Simulation summary

PET-OMat-S (machine-learned potential) run on Cu₂InAlSe₄ (I4̄, no. 82), +1.5% uniaxial strain along [100] finished: mean atomic volume = 23.8 Å3/atom
GGA-PBE run on Al2PAs (P3m1), -1% uniaxial strain along [0001] finished: mean atomic volume = 22.1 Å3/atom
PET-OMat-S (machine-learned potential) run on WO₃ (tungsten(VI) oxide) (Pbca, no. 61), -1% uniaxial strain along [001] (remark: doubtful) finished: mean atomic volume = 14.2 Å3/atom; vs observed: unstrained WO3 (P21/c): volume 13.24 Å³/atom (diffraction)
GGA-PBEsol run on Nb₃AsP₂ (C2, no. 5), +2.4% biaxial strain in the (100) plane finished: mean atomic volume = 16.6 Å3/atom
r2SCAN meta-GGA run on Zn₂Ge₂AsP₃ (C2, no. 5), at 1.5 GPa finished: mean atomic volume = 20.1 Å3/atom
rVV10 run on WTe₂ (tungsten telluride) (Pa3̄, no. 205) finished: mean atomic volume = 25.9 Å3/atom
GGA-PBEsol run on Cu₃TeS₃Cl (R3m, no. 160), +2% biaxial strain in the (0001) plane finished: mean atomic volume = 19.9 Å3/atom; vs observed: unstrained Cu3TeS3Cl (R3m): volume 20.25 Å³/atom (diffraction)
MACE-MPA-0 (machine-learned potential) run on Hf₂WMo₃N₆ (P3m1, no. 156), at 3 GPa finished: mean atomic volume = 10.6 Å3/atom
CHGNet 0.3.0 (machine-learned potential) run on NaLaZn₂Cd₂P₄ (Pm, no. 6), +3% uniaxial strain along [010] finished: mean atomic volume = 21.9 Å3/atom
MACE-MPA-0 (machine-learned potential) run on WZrC₂ (P3m1, no. 156) finished: mean atomic volume = 14.0 Å3/atom
GGA-PBEsol run on HfZrN (Cmmm), at 4 GPa finished: mean atomic volume = 15.1 Å3/atom
SevenNet-l3i5 (machine-learned potential) run on GeC₃O₈ (C2, no. 5) finished: mean atomic volume = 9.4 Å3/atom